According to PBE+D3(BJ), Sr2SnPbO6 [P4/mmm] (remark: doubtful) has an electronic DOS in a window of about ±0.2 eV centered on the Fermi energy of 0.038 states/eV per atom.

According to DFT (PBE), MnP-type palladium monogermanide (-0.5% uniaxial strain along [100]) has an electronic DOS in a window of about ±0.2 eV centered on the Fermi energy of 0.278 states/eV per atom, an energy difference ΔE with respect to the unstrained lattice of 0.027 meV atom⁻¹ and a uniaxial tensile stress (negative in compression) of -0.249 GPa.

According to PW91, PbBi intermetallic [#123] (on the lattice of NaBi) has an electronic DOS in a window of about ±0.2 eV centered on the Fermi energy of 0.511 states/eV per atom.

According to DFT (r2SCAN), Ag<sub>3</sub>Zn<sub>3</sub>AlSn intermetallic [#6] (remark: doubtful) has an electronic DOS in a window of about ±0.2 eV centered on the Fermi energy of 0.260 states/eV per atom.

According to PBE+SOC, silver indium tin antimonide (Ag<sub>3</sub>In<sub>3</sub>SnSb) [#6] (+2.4% biaxial strain in the (010) plane) (remark: doubtful) has an electronic DOS in a window of about ±0.2 eV centered on the Fermi energy of 0.369 states/eV per atom.

According to AM05+SOC, LuTaPtZn intermetallic [#99] has an electronic DOS in a window of about ±0.2 eV centered on the Fermi energy of 0.708 states/eV per atom and an average Fermi velocity of 3.548 10⁵ m/s.

At the DFT (PBE) level, SiC [R3m] (at 6 GPa) shows an electronic DOS in a window of about ±0.2 eV centered on the Fermi energy of 0.143 states/eV per atom.

At the DFT (PBE) level, Zn4Sb2S [P4/mmm] (remark: doubtful) shows an electronic DOS in a window of about ±0.2 eV centered on the Fermi energy of 0.354 states/eV per atom.

According to DFT (r2SCAN), CoPd intermetallic [#166] (at 3 GPa) has an electronic DOS in a window of about ±0.2 eV centered on the Fermi energy of 0.977 states/eV per atom, an average Fermi velocity of 3.943 10⁵ m/s, a spin polarisation near the Fermi level of -74.44 % and a largest on-site spin moment of 2.052 μB. Experimentally, CoPd (alloy, Fm-3m) at ambient pressure has an ordered moment of 2 μB (for Co, neutron diffuse scattering).

At the DFT (r2SCAN) level, ordered TiSi<sub>0.5</sub>Ge<sub>0.5</sub> [#47] (+1.6% uniaxial strain along [100], other dimensions held) shows an electronic DOS in a window of about ±0.2 eV centered on the Fermi energy of 0.521 states/eV per atom.

According to DFT-LDA, barium calcium niobium oxide (BaCaNb<sub>2</sub>O<sub>6</sub>) [#123] (at 10 GPa) has an electronic DOS in a window of about ±0.2 eV centered on the Fermi energy of 0.236 states/eV per atom.

At the DFT (PBEsol) level, AgCuIn4 [I422] (-3% biaxial strain in the (110) plane, other dimensions held) shows an electronic DOS in a window of about ±0.2 eV centered on the Fermi energy of 0.345 states/eV per atom and an average in-plane stress (tensile positive) of -5.735 GPa.

At the PW91 level, NiAs-type molybdenum mononitride [#194] (+1.5% uniaxial strain along [1-100], other dimensions held) shows an electronic DOS in a window of about ±0.2 eV centered on the Fermi energy of 0.471 states/eV per atom and an average Fermi velocity of 6.869 10⁵ m/s.

At the DFT (r2SCAN) level, argentous fluoride [#225] (on the lattice of NaF) (remark: doubtful) shows an electronic DOS in a window of about ±0.2 eV centered on the Fermi energy of 0.156 states/eV per atom.

At the DFT (PBE) level, cadmium indium carbide (Cd<sub>2</sub>InC) [#63] shows an electronic DOS in a window of about ±0.2 eV centered on the Fermi energy of 0.317 states/eV per atom.

According to DFT (PBE), chromium iron cobalt silicide (CrFeCoSi) [#216] (at 20 GPa) has an electronic DOS in a window of about ±0.2 eV centered on the Fermi energy of 0.879 states/eV per atom, an average Fermi velocity of 1.733 10⁵ m/s, a spin polarisation near the Fermi level of 9.93 % and a largest on-site spin moment of 2.072 μB.

At the DFT (PBEsol) level, B27 titanium monosilicide (+2% uniaxial strain along [100]) shows an electronic DOS in a window of about ±0.2 eV centered on the Fermi energy of 0.330 states/eV per atom.

At the DFT (PBEsol) level, In3Ga [Cmmm] (at 2 GPa) shows an electronic DOS in a window of about ±0.2 eV centered on the Fermi energy of 0.425 states/eV per atom.

According to optB88-vdW, trigonal WVS3Se [P3m1, no. 156] has an electronic DOS in a window of about ±0.2 eV centered on the Fermi energy of 0.386 states/eV per atom, a spin polarisation near the Fermi level of -37.68 % and a largest on-site spin moment of 0.572 μB.

At the DFT-LDA level, AlCu intermetallic [#187] shows an electronic DOS in a window of about ±0.2 eV centered on the Fermi energy of 0.241 states/eV per atom and an average Fermi velocity of 8.512 10⁵ m/s.

According to LDA (VWN), ordered Zr<sub>0.75</sub>Ti<sub>0.25</sub>N [#123] (+1.5% biaxial strain in the (001) plane, other dimensions held) has an electronic DOS in a window of about ±0.2 eV centered on the Fermi energy of 0.390 states/eV per atom.

According to DFT (PBEsol), HfZrTiN3 [Imm2] (+0.75% uniaxial strain along [100]) has an electronic DOS in a window of about ±0.2 eV centered on the Fermi energy of 0.374 states/eV per atom, an energy difference ΔE with respect to the unstrained lattice of 0.726 meV atom⁻¹ and a uniaxial tensile stress (negative in compression) of 2.892 GPa.

At the PBE+D3(BJ) level, vanadium tin selenide (VSnSe<sub>4</sub>) [#164] shows an electronic DOS in a window of about ±0.2 eV centered on the Fermi energy of 0.436 states/eV per atom, a spin polarisation near the Fermi level of 69.96 % and a largest on-site spin moment of 1.283 μB.

At the DFT (PBE) level, CuZn [R-3m] (+2.25% biaxial strain in the (0001) plane) shows an electronic DOS in a window of about ±0.2 eV centered on the Fermi energy of 0.280 states/eV per atom and an average in-plane stress (tensile positive) of 5.143 GPa.

According to DFT (PBE), SrPd2As2 [P4/nmm] (on the lattice of SrAu2As2) has an electronic DOS in a window of about ±0.2 eV centered on the Fermi energy of 0.554 states/eV per atom.

According to DFT (r2SCAN), HfTaCSi [#160] (at 10 GPa) has an electronic DOS in a window of about ±0.2 eV centered on the Fermi energy of 0.590 states/eV per atom and an average Fermi velocity of 4.409 10⁵ m/s.

According to DFT (PBEsol), ordered Hf<sub>0.75</sub>Zr<sub>0.25</sub> [#25] (at 0.5 GPa) has an electronic DOS in a window of about ±0.2 eV centered on the Fermi energy of 0.824 states/eV per atom and an average Fermi velocity of 3.275 10⁵ m/s.

According to DFT (PBEsol), rutile vanadium(IV) oxide has an electronic DOS in a window of about ±0.2 eV centered on the Fermi energy of 0.503 states/eV per atom, a spin polarisation near the Fermi level of 82.17 %, a G<sub>H</sub> of 119.5 GPa, a VRH-averaged elastic modulus E of 308.8 GPa, a C11 of 328.3 GPa and a C12 of 242.8 GPa.

According to DFT (PBEsol), Cu<sub>2</sub>CoSiTe<sub>4</sub> [#121] (remark: not the ground state) has an electronic DOS in a window of about ±0.2 eV centered on the Fermi energy of 0.617 states/eV per atom, a spin polarisation near the Fermi level of -46.91 % and a largest on-site spin moment of 1.833 μB.

At the r²SCAN+rVV10 level, AgCu2Sb [F-43m] shows an electronic DOS in a window of about ±0.2 eV centered on the Fermi energy of 0.284 states/eV per atom and an average Fermi velocity of 6.480 10⁵ m/s.

According to DFT (r2SCAN), ordered Mg<sub>0.75</sub>Hg<sub>0.25</sub> [#221] has an electronic DOS in a window of about ±0.2 eV centered on the Fermi energy of 0.343 states/eV per atom.

According to DFT (PBEsol), RuNiGe2 [P21] (-2.4% biaxial strain in the (010) plane, other dimensions held) (remark: doubtful) has an electronic DOS in a window of about ±0.2 eV centered on the Fermi energy of 0.175 states/eV per atom.